Simulation summary

PrNi [Cmcm] was studied in optB88-vdW, where its formation enthalpy equals -0.36 eV per atom. Experiment gives it a formation enthalpy of -56.19 kJ/mol (powder, high-temperature direct synthesis calorimetry). tetragonal CsAuBr3 perovskite [#139] was studied in rVV10, where its theoretical electronic band gap equals 0.21 eV. As measured, it has a band gap of 1.6 eV. Within rev-vdW-DF2, LiNO3 [R-3c, rhombohedral] is found to have a lattice parameter a of 4.704 Å and a c of 15.000 Å. When LiNO3 (R-3c) is measured, a = 4.68, c = 15.23 Å (G0_1 type). Within revTPSS, pyrite-type NiS2 [Pa-3] is found to have a lattice parameter a of 5.614 Å. Experiment gives it a = 5.67 Å (pyrite type).